r²SCAN predicts that ordered ScSn₀.₅Ge₀.₅ (P2₁/m) has a density of 5.43 g/cm³, an energy above competing phases of 40 meV/atom, a cohesive energy of 4.55 eV/atom and a states at Fermi level of 0.50 per eV per atom.
G0W0@HSE06 with spin-orbit coupling predicts that InSbTe2 (R-3m) (start: HSE06) has a margin of the class by G0W0 of 0.48 eV, an inversion energy by G0W0 (negative if inverted) of 0.48 eV and a lasting inversion energy by G0W0 of 0.48 eV.
r2SCAN+U gives Ti2O3 (I41/amd) a magnetic moment of 0.00 μB per atom.
r²SCAN gives NbV3Mn6 (P4/mmm) a shear modulus of 74 GPa and a Young's modulus of 180 GPa.
r²SCAN predicts that a (010)-oriented Mn₂Fe₂AlB₄ surface (Immm) has a work function of 4.05 eV.
r²SCAN gives SrSc₄Pd₅ (P4/mmm) a formation energy of -0.84 eV per atom.
r2SCAN+rVV10 gives 3C-SiC a formation energy of -0.32 eV per atom. In experiments on SiC (F-43m), the formation enthalpy is -65.3 kJ/mol (cubic, beta, 298.15 K).
r²SCAN gives AlB2-type MnB₂ a shear modulus of 166 GPa and a Young's modulus of 388 GPa.
GGA-PBEsol gives Ti₄Mo₂Mn₇ (R-3m) a formation energy of -0.23 eV per atom.
r²SCAN predicts that a (10-10)-oriented Ti₂WB₂C₂ surface (P-6m2) has a surface energy of 2.84 J/m².
r2SCAN+U+rVV10 predicts that Fe₂O₃ (C2/m) has a volume of 10.8 Å³ per atom. When Fe2O3 (R-3c) is measured, the volume is 10.06 Å³/atom (diffraction).
r2SCAN+rVV10 predicts that Au2RuSe3 (Pm) has a formation energy of -0.22 eV per atom.
r2SCAN+rVV10 gives ScAlP₂ (I4₁/amd) a density of 3.16 g/cm³, an energy above competing phases of 258 meV/atom, a cohesive energy of 4.72 eV/atom and a states at Fermi level of 0.06 per eV per atom.
r²SCAN predicts that In2MoO6 (P21/c) (no spin) has a computed band gap of 2.72 eV.
r2SCAN+rVV10 gives Ir₃BSb (P-1) a volume of 15.6 Å³ per atom.
HSE predicts that LaCuSeS (Pmmn) has a computed band gap of 0.23 eV.